## intermetallic Ag3Cu5 [Cmmm]
EAM (force field) results
polycrystalline shear modulus in the Voigt-Reuss-Hill approximation: 25.19 GPa
VRH Young's modulus: 70.26 GPa
max. Γ phonon freq. (computed cell): 216.7 cm-1
Poisson's ratio (Hill): 0.395
polycrystalline longitudinal sound velocity: 3.943 km s⁻¹
isotropic aggregate VS: 1.644 km s⁻¹

## BNbO4 [F-43m], (001)-plane biaxial strain: +1%
r²SCAN results
V/N: 18.4 A^3/atom
expt.: unstrained BNbO4 (I41/amd): volume = 8.81 Å³/atom (diffraction)

## LiBaAs [P-6m2]
PBEsol results
V/N: 26.2 A^3/atom

## SnZn4Se5 [I-4]
r²SCAN results
enthalpy of formation: -0.65 eV per atom

## CsWBr6 [R-3m]
HSE06 results
remark: without LO-TO splitting
maximum zone-center phonon frequency (no LO-TO splitting): 232 cm-1

## Al3InP2Sb2 [Cmm2]
LDA results
remark: doubtful: it includes the strain energy of another functional's geometry
enthalpy of formation: -0.24 eV per atom

## EuMn2P2 (europium manganese phosphide) [P-3m1]
r²SCAN results
remark: doubtful
lowest zone-center optical phonon frequency (negative if imaginary): 112.0 cm-1

## CdMg2PbSSe2Te [P1]
PBEsol results
average electronic part of the relative permittivity: 7.152
polarization-averaged long-wavelength refractive index: 2.674

## Al4As3GaP2 [I-4m2], -1.5% uniaxial deformation along [110]
GFN1-xTB (tight binding) results
V/N: 21.7 A^3/atom

## intermetallic TaRu2Ti [Fm-3m]
revTPSS results
DOS within ~0.2 eV of EF: 0.921 states/eV per atom
average band velocity magnitude at EF: 3.342 10⁵ m/s

## beryllium telluride [R-3m]
HSE06+D3 results
V/N: 23.4 A^3/atom

## CaO7Si2Sn [C2]
r²SCAN results
theoretical density: 4.106 g/cm^3
average nearest-neighbor distance: 1.719 Å
cell parameter a: 6.824 Å
cell parameter along the b axis: 8.533 Å
c lattice constant: 4.629 Å
interaxial angle β in the conventional cell: 101.1 deg

## SrGaN [P4/nmm]
mBEEF results
DOS within ~0.2 eV of EF: 0.167 states/eV per atom

## intermetallic Nb3IrNi2 [P4/mmm]
optB88-vdW results
DOS within ~0.4 eV of EF: 0.947 states/eV per atom

## LiHf4InC2 [P-6m2]
HSE06 results
DOS within ~0.2 eV of EF: 0.431 states/eV per atom

## Hg3PbSe4 (mercury lead selenide) [P-43m]
GAM results
enthalpy of formation: -0.12 eV per atom

## tantalum monophosphide [Pnma]
LDA results
DOS within ~0.2 eV of EF: 0.320 states/eV per atom

## gallium orthovanadate [I41/amd], lattice fixed to that of ScVO4
HSE06 results
calculated Eg (direct): 4.038 eV

## I2O4Pb3Te [Amm2]
SevenNet-0 (machine-learned potential) results
bulk modulus B0: 32 GPa

## AsCa2ClMg2S2 [Imm2]
HSE03 results
calculated Eg (direct): 2.599 eV
hole conductivity effective mass (directional harmonic mean): 0.582 m0

## Ge3Si11 [R3m]
r²SCAN results
lowest zone-center optical phonon frequency (negative if imaginary): 55.99 cm-1
Tr(κL)/3 at room temperature: 68.46 W m-1 K-1
lattice thermal conductivity perpendicular to the c axis at room temperature: 77.92 W m-1 K-1
lattice contribution to the c-axis thermal conductivity at room temperature: 49.52 W m-1 K-1
Tr(κL)/3 at room temperature with zero isotopic mass variance: 77.33 W m-1 K-1

## zinc telluride
DD-r2SCANH results
calculated Eg (direct): 2.398 eV
expt.: band gap = 2.39 eV (2 K)

## Ge3SiTi4Zr4 [I4mm]
r²SCAN results
DOS within ~0.4 eV of EF: 0.772 states/eV per atom
max. Γ phonon freq. (computed cell): 345.6 cm-1
excess enthalpy over a mechanical mixture of P4/nmm ZrTiSi and P4/nmm ZrTiGe: -0.167 meV per atom

## intermetallic NbAl2Mn3 [P4/mmm]
rev-vdW-DF2+SOC results
remark: doubtful: the result may owe much to the strain of another method's geometry
largest atomic spin magnetic moment: 2.692 Bohr magnetons